PBE+D3(BJ) predicts that Pt3NbS6Se2 (P2/m, no. 10) has a volume of 18.7 Å^3/atom.
DFT (PBEsol) gives AlGaO3 (R3c, no. 161) (under 2.5 GPa) a volume of 9.0 Å^3/atom.
MACE-MPA-0 (machine-learned potential) gives MoW2N3 (Amm2, no. 38) (+1.5% (010) biaxial strain) a volume of 10.0 Å^3/atom.
DFT-LDA predicts that InScN2 (Cm, no. 8) has a volume of 14.3 Å^3/atom.
PET-OMat-S (machine-learned potential) predicts that Mo7WN8 (P-6m2, no. 187) (+0.8% (0001) biaxial strain) has a volume of 10.2 Å^3/atom.
GFN1-xTB (tight binding) predicts that Ti4CN3 (C2/m) (+0.8% uniaxial strain along [100]) has a volume of 9.4 Å^3/atom.
PET-OMat-S (machine-learned potential) predicts that SnSiO4 (Pmn21) (-1% biaxial strain in the (001) plane) has a volume of 10.1 Å^3/atom.
PBE+D3(BJ) predicts that ZnAg2SiSe4 (P-3m1, no. 164) has a volume of 22.3 Å^3/atom.
DFT (PBEsol) gives RbZn4As3 (P4/mmm) a volume of 21.8 Å^3/atom. Measurements on it find a volume of 22.52 Å³/atom (200 K, diffraction).
PET-MAD-S 1.6 (machine-learned potential) gives Ga2In2N3As (Pmm2, no. 25) a volume of 15.9 Å^3/atom.
SevenNet-0 (machine-learned potential) gives CuCo2Ru (Cm, no. 8) a volume of 11.9 Å^3/atom.
MACE-MPA-0 (machine-learned potential) gives B2 RuTa a volume of 15.9 Å^3/atom. In the lab, it shows a volume of 16.19 Å³/atom (diffraction).
SevenNet-l3i5 (machine-learned potential) gives lead zirconate titanate 50/50 (Pb2ZrTiO6) (Amm2, no. 38) ([100] axis strained uniaxially by +2%) a volume of 14.4 Å^3/atom.
DFT (PBEsol) gives Ga4Ti5 (P63/mcm, no. 193) (-1.6% (0001) biaxial strain) a volume of 15.2 Å^3/atom. Experiment gives unstrained Ga4Ti5 (P63/mcm) a volume of 16.21 Å³/atom (diffraction).
DFT-LDA gives MoSSe (P-3m1) a volume of 18.1 Å^3/atom.
WC gives L10 NiCu (P4/mmm) a volume of 10.8 Å^3/atom.
WC predicts that strontium titanium trioxide (SrTiO3) (R3m, no. 160) has a volume of 11.9 Å^3/atom. Measurements on SrTiO3 (Pm-3m) find a volume of 11.85 Å³/atom (diffraction).
DFT-LDA predicts that W2SeTe3 (P3m1) (+2.4% uniaxial strain along [11-20]) has a volume of 23.1 Å^3/atom.
rigid-ion Morse (force field) gives SnTiBa2O6 (P4/mmm, no. 123) (-3% (001) biaxial strain) a volume of 13.0 Å^3/atom.
SevenNet-l3i5 (machine-learned potential) predicts that Ni3CoSi8 (Pm-3m, no. 221) has a volume of 13.2 Å^3/atom.
PBE+D3(BJ) gives Ca3BaO4 (C2/m, no. 12) a volume of 15.9 Å^3/atom.
PET-OMAD-S+D3(BJ) (machine-learned potential) predicts that spinel tritin tetranitride (Fd-3m, no. 227) has a volume of 12.9 Å^3/atom.
MACE-MPA-0 (machine-learned potential) gives NiKNaF4 (I4mm, no. 107) (-2.4% (001) biaxial strain) a volume of 14.4 Å^3/atom.
CHGNet 0.3.0+D3(BJ) (machine-learned potential) gives tetragonal potassium metaniobate ([100] axis strained uniaxially by +2.4%) a volume of 13.4 Å^3/atom. As measured, unstrained KNbO3 (P4mm) has a volume of 12.98 Å³/atom (diffraction).
PET-OMat-S (machine-learned potential) predicts that Ti7HfSi8 (Pm, no. 6) has a volume of 15.3 Å^3/atom.
r2SCAN meta-GGA predicts that Pb2NCl (R-3m) (at 1 GPa) has a volume of 22.0 Å^3/atom.
MACE-MPA-0 (machine-learned potential) predicts that RuTaO4 (P21/c, no. 14) ([001] axis strained uniaxially by +2.4%) has a volume of 10.6 Å^3/atom.
CHGNet 0.3.0 (machine-learned potential) gives AlTlH4 (I4/mcm, no. 140) (+1.5% (001) biaxial strain) a volume of 11.9 Å^3/atom.
MACE-MPA-0 (machine-learned potential) predicts that TaNbN2 (P-6m2) (+2.4% uniaxial strain along [1-100]) has a volume of 11.0 Å^3/atom.
PET-OMAD-S (machine-learned potential) gives Ta5TiC6 (P-3m1, no. 164) a volume of 10.8 Å^3/atom.
DFT (PBEsol) gives SnCoCu2 (Fm-3m, no. 225) a volume of 13.3 Å^3/atom.
DFT (PBE) gives ZnNiTa6 (Pm-3, no. 200) a volume of 16.9 Å^3/atom.